Q: What does rev-vdW-DF2 give for NbSnS2Se2 [Pm] (remark: doubtful: it includes the strain energy of another functional's geometry)?
A: The energy of formation is -0.62 eV per atom.

Q: What does PBE+D3(BJ) give for a two-dimensional structure of AgF2 [P2_1/c] (1 layer)?
A: The energy of formation is -0.95 eV per atom.

Q: What does PBE give for Sc2AlRu3 [P-3m1]?
A: The energy of formation is -0.53 eV per atom.

Task: estimate the PBE result for Hf3Si3N8 [C2] (remark: doubtful: it includes the strain energy of another functional's geometry).
Answer: energy of formation -1.27 eV per atom

Task: estimate the PBEsol result for Cr3MoFeCoB4 [Pm] (remark: doubtful: it includes the strain energy of another functional's geometry).
Answer: energy of formation -0.44 eV per atom

Q: What does PBE give for ScH2Cl [P6/mmm]?
A: The energy of formation is -0.96 eV per atom.

Task: estimate the PBE result for Na2PtAs2 [Cmcm].
Answer: energy of formation -0.44 eV per atom

Q: What does r2SCAN give for demicheleite-(I) (BiSI) [Pnma]?
A: The energy of formation is -0.56 eV per atom.
Experiment gives it a formation enthalpy of -121.7 kJ/mol (powder, 298 K, EMF of concentration cells).